First-principles data

Experimentally, LaSF (P4/nmm) has a volume of 19.09 Å³/atom (diffraction). When PbFCl-type LaSF is calculated with r2SCAN+D4, the volume per atom is 18.9 Å³/atom. We ran Quantum ESPRESSO (PBE, equivalent core) on the NC-Si-NH-Si-H dimer configuration and found that its N(1s) core-electron binding energy shift is -1.19 eV and its Si 2p core-level shift of the left atom is 1.36 eV. When orthorhombic GdCoGe in Pnma, no. 62 is calculated with r2SCAN meta-GGA, the E_f is -0.57 eV per atom. When the (10-14) surface of AcPaO4 in R-3m is calculated with r2SCAN+rVV10, the γ_surf is 0.91 J m-2. When a (10-14)-oriented rhombohedral LiDySe2 surface in R-3m, no. 166 is calculated with r2SCAN meta-GGA, the γ_surf is 0.46 J m-2. We ran r2SCAN+rVV10 on full-Heusler YPd2Sn and found that its E_f is -0.91 eV per atom. When Si: the Si(001) surface with 1 Ge and 2 Si added, structure 6ba5b3 is calculated with our DFT code (PBEsol), the relative energy (starting structure = 0) is -0.90 eV. We ran r2SCAN meta-GGA on the (111) surface of fluorite-type MgF2 in Fm-3m and found that its ionization potential is 9.08 eV. When tetragonal La2Ru2Al in P4/mbm, no. 127 is calculated with r2SCAN meta-GGA, the density is 7.75 g cm⁻³, the energy relative to competing phases is 174 meV atom⁻¹, the E_coh is 5.11 eV per atom and the N(EF) is 0.50 per eV per atom. We ran r2SCAN meta-GGA on monoclinic ThU3Re8 in Cm, no. 8 (remark: the magnetic order is undecided) and found that its largest atomic magnetic moment is 1.71 μB, its saturation magnetisation μ_0M_s is 0.26 T, its absolute spin polarisation at the Fermi level is 24 % and its min(E_non-FM) − EFM is 2 meV per magnetic atom. When orthorhombic PbHfS3 in Pnma, no. 62 is calculated with HSE06 hybrid DFT, the calculated band-gap energy is 2.01 eV. We ran GLLB-SC on tetragonal YOBr in P4/nmm, no. 129 and found that its calculated offset of the lowest direct bandgap above the fundamental bandgap with the GLLB-SC functional is 0.00 eV. When the Si–O–Si dimer with NC– on the left Si atom and –Cl on the right is calculated with DFT (PBE), the strain and steric energy is 0.58 eV per dimer. We ran r2SCAN meta-GGA on orthorhombic Ra2BaZrO5 in Ima2, no. 46 and found that its E_f is -3.04 eV per atom. When rhombohedral YAlO3 in R-3c, no. 167 (gap: HSE06, wavelength: 589, thickness: 500) is calculated with r2SCAN meta-GGA, the calculated Kane energy parameter of the lowest vertical band-to-band transition is 0.03 eV. When tetragonal KSrFe4As4 in P4/mmm, no. 123 is calculated with r2SCAN meta-GGA, the largest atomic magnetic moment is 2.90 μB, the saturation magnetisation μ_0M_s is 0.00 T, the absolute spin polarisation at the Fermi level is 0.0 % and the min(E_non-FM) − EFM is -239 meV per magnetic atom. When trigonal YPt2Sn2 in P-3m1, no. 164 is calculated with r2SCAN meta-GGA, the total magnetic moment per atom is 0.00 μ_B/atom. When tetragonal TiP2 in I4/mcm, no. 140 is calculated with r2SCAN meta-GGA, the total magnetic moment per atom is 0.00 μ_B/atom. We ran r2SCAN+rVV10 on trigonal ThGeI6 in P-31c, no. 163 and found that its calculated band-gap energy is 2.99 eV. We ran r2SCAN+rVV10 on spinel MgSc2Te4 and found that its calculated band-gap energy is 0.74 eV. When Dy5Pd2In in I4/mcm is calculated with r2SCAN meta-GGA, the E_f is -0.67 eV per atom. We ran our DFT code (LDA, rigid bands) on F|Si3Ge3|H with 6×10¹² electrons per cm² and found that its Stark shift ΔEg is -176 meV. We ran r2SCAN+rVV10 on a (001)-oriented alpha-ZrNBr surface and found that its ionization potential is 6.70 eV. When a (11-20)-oriented rhombohedral ZnSc2Ga2O7 surface in R3m, no. 160 is calculated with r2SCAN meta-GGA, the ionization potential is 5.94 eV. We ran DFT-LDA on tetragonal ScCu2GeSi in P4/nmm, no. 129 (compare: mixture) and found that its DFT-LDA bandgap Eg is 0.00 eV. We ran r2SCAN meta-GGA on rhombohedral NaAl3Ti2O9 in R-3, no. 148 and found that its volume per atom is 10.0 Å³/atom. We ran r2SCAN meta-GGA on tetragonal Th2Ir2In in P4/mbm, no. 127 and found that its density is 13.83 g cm⁻³, its energy relative to competing phases is 31 meV atom⁻¹, its E_coh is 6.63 eV per atom and its N(EF) is 0.58 per eV per atom. When a (110)-oriented tetragonal WSi2 surface is calculated with r2SCAN meta-GGA, the γ_surf is 2.44 J m-2. We ran DFT (PBE) on a (110)-oriented cubic LiPtGa2 surface in Fm-3m, no. 225 and found that its γ_surf is 0.79 J m-2. We ran r2SCAN meta-GGA on orthorhombic Th2Zr3Pt3 in Cmcm, no. 63 and found that its volume per atom is 22.6 Å³/atom. We ran r2SCAN meta-GGA on tetragonal LuCuGa3 in P4/nmm, no. 129 and found that its total magnetic moment per atom is 0.00 μ_B/atom. We ran PET-MAD, on a structure that it relaxed and DFT didn't on a (100)-oriented cubic Ir2P surface in Fm-3m, no. 225 and found that its nitrogen adatom adsorption energy Ead predicted by an ML potential on its own relaxed structure is 0.35 eV, its oxygen adatom adsorption energy Ead predicted by an ML potential on its own relaxed structure is 0.29 eV and its adsorption energy of N relative to that of O from a machine-learned potential (structures relaxed with the same potential) is 0.06 eV.